Simulation summary

Q: What does HSEsol give for CuSO4 (Pnma) (remark: in its own antiferromagnetic order)?
A: The magnetization M is 0.00 Bohr magnetons per atom.

Q: What does r2SCAN+D4 give for I3KO13V2 (Ima2, No. 46)?
A: The atomic volume is 14.8 Å³ per atom.
When it is measured, the volume is 15.30 Å³/atom (293 K, diffraction).

Q: What does AM05 give for CHf2Sn MAX phase?
A: The cell parameter a is 3.301 Å and the c lattice constant is 14.337 Å.
As measured, it has a = 3.321, c = 14.37 Å (211 MAX phase, hexagonal, powder, 300 K, energy-dispersive synchrotron XRD).

Task: estimate the PBE+D3 result for BFe14Y2 (P42/mnm, No. 136).
Answer: longitudinal elastic wave velocity 5.54 km/s, transverse acoustic velocity 3.15 km/s and Debye temperature θ_D 445 K
Measurements on it find a Debye temperature of 429 K (298 K).

Task: estimate the vdW-DF-cx result for B20 AlPt.
Answer: cell parameter a 4.880 Å
In experiments on it, a = 4.866 Å (FeSi type).

Q: What does PBE+D3 give for chalcopyrite ZnSiAs2 (I-42d)?
A: The cell parameter a is 5.595 Å and the c lattice constant is 10.903 Å.
As measured, it has a = 5.61, c = 10.88 Å.

Q: What does HSE06, corrected for spin-orbit coupling give for alpha-O6SrTa2?
A: The calculated band gap E_g is 4.81 eV.
Measurements on it find a band gap of 4.4 eV (orthorhombic).

Q: What does PBE give for 1T-Se2Zr (P-3m1, No. 164)?
A: The atomic volume is 28.8 Å³ per atom.